Computed values

Calculations on beta-acetonitrile (C2H3N) (space group Cmc21) (+1.5% uniaxial strain along [010]) with HSE06+D3 yield a cell length b of 5.277 angstrom, a c of 7.721 angstrom, a mass density of 1.120 g/cm3, a mean distance to the closest neighbouring atom of 1.112 angstrom, a shortest bond length from C to its first coordination sphere of 1.091 angstrom and a longest C bond length in the first coordination shell of 1.155 angstrom. In the lab, C2H3N (Cmc21) shows a = 6.187, b = 5.282, c = 7.887 Å (206 K, diffraction, on the paper's own axes).

Calculations on monoclinic Li<sub>2</sub>Al<sub>2</sub>SiS<sub>6</sub> (space group Cc) with DFT-PBEsol yield an effective mass of electrons of 0.41 m0.

Calculations on TaTiCo6 (space group Pmm2) (+2% biaxial strain in the (001) plane, other dimensions held) with DFT-PBEsol yield a magnetic moment per atom of 0.59 μ_B/atom.

Calculations on trigonal VPt<sub>2</sub>S<sub>2</sub>Se<sub>4</sub> (space group P-3m1) (AFM, alternating (10-10) planes) with r2SCAN+D3(BJ) yield a magnetic moment per atom of 0.00 μ_B/atom.

Calculations on SrPb5Se6 (space group C2/m) with DFT-HSE06 yield a calculated minimum direct band gap of 1.412 eV.

Calculations on orthorhombic NiCu<sub>6</sub> (space group Fmmm) with r2SCAN+rVV10 yield a density of states within about 0.2 eV of the Fermi energy of 0.407 states/eV per atom.

Calculations on orthorhombic MnAl<sub>6</sub> ([001] axis strained uniaxially by -0.75%) with DFT-HSE06 yield a mean atomic volume of 14.9 Å³ per atom.

Calculations on tetragonal LaNi<sub>2</sub>N<sub>4</sub> (space group I4<sub>1</sub>/a) with DFT-PBEsol yield a mean atomic volume of 11.2 Å³ per atom.

With DFT-r2SCAN, we obtain for orthorhombic Bi<sub>2</sub>SO<sub>6</sub> (space group Cmce) an onset energy of strong light absorption (abs. coeff. 10/μm) of 2.593 eV, a spectral reflectance at 589 nm of 24.20 %, a refractive index at a wavelength of 589 nm of 2.888, a refractive index at a wavelength of 193 nm of 2.564 and an Im(ñ) at 193 nm of 1.470.

Calculations on Ta4FeP (space group P4/mcc) (-1.2% biaxial strain in the (001) plane) with SOGGA yield a density of states within about 0.4 eV of the Fermi energy of 0.823 states/eV per atom.

With TASK, we obtain for cubic SrSiCl<sub>6</sub> (space group Fm-3m) (remark: doubtful) a hole effective mass (harmonic mean over directions) of 2.507 m0.

With BEEF-vdW, we obtain for monoclinic ordered TlGaSe<sub>0.25</sub>S<sub>0.25</sub>Te<sub>1.5</sub> (space group Pm) a density of states within about 0.4 eV of the Fermi energy of 0.325 states/eV per atom.